DFT results

rhombohedral ordered Sc0.5Ga0.5N [R-3m], uniaxial strain ε = +1% along [0001] | PBEsol | V/N 10.4 A^3/atom
tetragonal LuB2C2 [P4/mbm] | PBEsol | V/N 9.5 A^3/atom; vs observed: volume = 9.76 Å³/atom (diffraction)
tetragonal ordered Mg0.2Cd0.8O [I-4], uniaxial strain ε = -0.75% along [001] | r2SCAN+D4 | V/N 15.1 A^3/atom
orthorhombic CdBe3S3Se [Pmm2], uniaxial strain ε = +1.5% along [100] | TM | V/N 17.3 A^3/atom
hexagonal nitrogen (N) [P63/mmc] | PET-OMat-S+D3(BJ) (machine-learned potential) | V/N 21.7 A^3/atom
Cs4CdHgBr2 [Amm2] | HSEsol | V/N 50.6 A^3/atom
Rb3K3Hg3Te2Se [Imm2], at 4 GPa | r2SCAN+SOC | V/N 30.8 A^3/atom
orthorhombic CuPtAl2 [Cmmm] | r2SCAN+SOC | V/N 13.7 A^3/atom
cubic MgPtNiAl [F-43m] | LDA | V/N 13.4 A^3/atom
trigonal RbLiCdO2 [P3m1] | optB86b-vdW | V/N 15.7 A^3/atom
rhombohedral K2RbYI6 [R3] | r2SCAN | V/N 49.5 A^3/atom
tetragonal TiIn3 [I4/mmm] | rMS-RPBEl | V/N 21.2 A^3/atom